Computed values

formula & space group & case & method & remark & result & observed \\
\hline
cubic perovskite PTO & - & - & DFT-PBEsol & - & G$_{Hill}$ 98.77 GPa; E$_{Hill}$ 252.6 GPa; C$_{11}$ 318.1 GPa; C$_{12}$ 126.0 GPa; C$_{44}$ 100.6 GPa & C11 234 GPa (cubic paraelectric, 783 K), C44 62 GPa (cubic paraelectric, 783 K); PbTiO3 (P4mm): Young's modulus 81 GPa (298 K) \\
LiRb5S6 & #38 & - & DFT-r2SCAN & doubtful & harmonic mean of the directional hole effective masses 3.846 m_e & - \\
δ′-dititanium nitride & I4$_{1}$/amd, #141 & biaxially strained by +1.5% in the (001) plane, cell otherwise fixed & DFT-PBE & - & density of states within about 0.2 eV of the Fermi energy 0.471 states/eV per atom; elastic strain energy 8.209 meV/atom; average in-plane stress (σ$_{xx}$ + σ$_{yy}$)/2 (tensile > 0) 6.763 GPa & - \\
NbRuSr$_{2}$O$_{6}$ & I4/m, #87 & ε_[110] = -3%, uniaxial & DFT-PBE & - & density of states within about 0.2 eV of the Fermi energy 0.306 states/eV per atom; spin polarization ratio near the Fermi energy -84.34 %; largest on-site spin moment 0.795 Bohr magnetons & - \\
H$_{4}$NiO$_{2}$Cl$_{2}$ & C2/m, #12 & - & DFT-PBE & - & largest on-site spin moment 1.547 Bohr magnetons & - \\
Ga3AlN4 & P3m1 & - & PBE0@PBE & - & calculated E$_{g}$ 4.14 eV & Al0.25Ga0.75N (alloy): optical gap 4.2 eV (film, nanostructure, 10 K, approximate absorption edge, waveguide layer in GaN quantum dot heterostructure, photoluminescence excitation) \\
Mo$_{2}$WS$_{6}$ & - & two-dimensional crystal, +3.6% equibiaxial in-plane strain & TPSS & - & harmonic mean of the directional hole effective masses 1.817 m_e & - \\
monoclinic HfNbTi2O8 & Pm & +1.2% [100]/[010] shear strain & DFT-PBE & - & largest on-site spin moment 0.281 Bohr magnetons; elastic strain energy 0.508 meV/atom; shear component of the stress tensor 1.164 GPa & - \\
Al$_{4}$Sb$_{2}$AsP & P-42m, #111 & - & DFT-PBE & - & bulk modulus B$_{0}$ 60 GPa & - \\
WZ gallium arsenide & - & +2% (10-10) biaxial strain & GW (G₀W₀@PBE) & - & calculated direct band gap 0.880 eV & unstrained GaAs (zincblende, F-43m): band gap 1.43 eV \\
NbZrSi$_{4}$ & P2/c, #13 & - & SevenNet-0 (machine-learned potential) & without LO-TO splitting & top zone-centre optical mode 337 1/cm & - \\
CuNi$_{3}$Co$_{4}$ & Pmmm, #47 & P = 2 GPa & DFT-r2SCAN & - & magnetic moment 1.18 μB/atom & - \\
hexagonal K6ZnSe4 & P63mc & biaxially strained by +1.5% in the (0001) plane & PET-OMat-S (machine-learned potential) & - & V/N 33.9 Å3/atom & - \\
Ni$_{4}$Zr$_{3}$Si$_{6}$ & I4/mmm, #139 & - & DFT-PBE & - & V/N 14.7 Å3/atom & - \\
rock-salt scandium nitride & Fm-3m, #225 & +2% (111) biaxial strain & DFT-PBE & - & V/N 11.9 Å3/atom & unstrained ScN (Fm-3m): volume 11.39 Å³/atom (diffraction) \\
rutile titanium dioxide & P4$_{2}$/mnm, #136 & +3.6% (001) biaxial strain & HSE03 & - & calculated E$_{g}$ 3.09 eV & unstrained TiO2 (rutile, P42/mnm): band gap 3.05 eV (approximate) \\
SrNb2C2 & P2/m & -2% biaxial strain in the (001) plane & PET-OMat-S (machine-learned potential) & - & elastic strain energy 9.098 meV/atom; average in-plane stress (σ$_{xx}$ + σ$_{yy}$)/2 (tensile > 0) -4.279 GPa & - \\
zinc silicate-II & - & -2% (001) biaxial strain & DFT-PBEsol & - & V/N 11.1 Å3/atom & unstrained Zn2SiO4 (R-3): volume 12.42 Å³/atom (diffraction) \\
ScGa$_{3}$O$_{6}$ & Cm, #8 & - & DFT-PBE & - & calculated direct band gap 2.877 eV & - \\
cubic perovskite cesium lead fluoride & - & -1.5% (001) biaxial strain & DFT-PBEsol & - & crystal density 6.089 g/cm3; mean nearest-neighbour (NN) spacing 2.572 angstrom; distance from fluorine to the closest atom in its first coordination shell 2.366 angstrom; distance from fluorine to the furthest atom in its first coordination sphere 2.418 angstrom; strain perpendicular to the (001) plane 0.694 % & unstrained CsPbF3 (Pm-3m): density 6 g/cm³ \\
post-perovskite calcium iridate & - & P = 4 GPa & optB88-vdW & - & calculated E$_{g}$ 0.00 eV & CaIrO3 (post-perovskite, Cmcm) at ambient pressure: band gap 0.34 eV (resistivity) \\
ordered Sn$_{0.5}$Ge$_{0.25}$Si$_{0.25}$ & P-4m2, #115 & -0.5% (001) biaxial strain & DFT-PBEsol & doubtful: the k-mesh, or the interpolation on it, may be too coarse; without LO-TO splitting & top zone-centre optical mode 326 1/cm & - \\
SnHfPb$_{2}$O$_{6}$ & R3m, #160 & - & SevenNet-l3i5 (machine-learned potential) & - & minimum optical phonon frequency ω$_{min}$ at the Γ point (imaginary modes negative) -89.81 1/cm & - \\
Ru$_{4}$Nb$_{3}$Ti & P4/mmm, #123 & -2.4% (001) biaxial strain & DFT-PBE & - & strain perpendicular to the (001) plane 5.080 % & - \\